Calculated properties

[DFT-r2SCAN] Cs2SiS3 (C2/m), uniaxial strain ∥ [010]: -1.5%: V/N = 33.4 Å³ per atom
[DSH] SrCd2P2 (P-3m1), at the lattice parameters of CaCd2P2: theoretical band gap = 1.64 eV [experiment: SrCd2P2 (P-3m1): band gap 1.29 eV (a direct gap, at 298 K, by photoluminescence, on a powder)]
[DFT-HSE06] gallium (R-3m) (remark: without LO-TO splitting): maximum zone-center phonon frequency (no LO-TO splitting) = 280 cm⁻¹ [experiment: Ga (Cmce): highest zone-centre phonon 246 cm⁻¹ (Raman scattering)]
[DFT-r2SCAN] InAl4NAs4 (Imm2) (remark: without LO-TO splitting): maximum zone-center phonon frequency (no LO-TO splitting) = 479 cm⁻¹
[DFT-HSE06] niobium tetrafluoride (I4/mmm), uniaxial strain ∥ [100]: +1%: density of states within about 0.2 eV of the Fermi energy = 0.259 states/eV per atom
[HISS] NiAs-type niobium monosulfide, biaxially strained by +3% in the (10-10) plane: density of states within about 0.2 eV of the Fermi energy = 0.530 states/eV per atom, Fermi-surface average of vF = 6.959 10⁵ m/s, energy difference ΔE with respect to the unstrained lattice = 30.50 meV/atom, mean biaxial stress (tension positive) = 10.35 GPa
[rev-vdW-DF2] titanium (Ibam): density of states within about 0.2 eV of the Fermi energy = 1.188 states/eV per atom
[DFT (LDA)] iron chromium sulfide (C2/m): V/N = 12.6 Å³ per atom [experiment: FeCr2S4 (Fd-3m): volume 17.83 Å³/atom (diffraction)]
[PET-OMat-S (machine-learned potential)] La2MnCo3Ge4 (C222): modulus of rigidity (Hill average) = 46.04 GPa, E_VRH = 117.2 GPa, maximum zone-centre vibrational frequency of the computational cell = 276.6 cm⁻¹, Poisson's ratio (Voigt–Reuss–Hill average) = 0.272, vL (polycrystal) = 4.410 km/s, isotropic aggregate VS = 2.467 km/s
[DFT-HSE06] ZrGa2 (P6/mmm), shear strain of +3% between the [0001] and [11-20] directions: theoretical band gap = 0.00 eV
[DFT-HSE06] AlP2 (P6/mmm): V/N = 15.4 Å³ per atom
[vdW-DF-cx] CaN2Cl2 (C2/m): theoretical band gap = 5.23 eV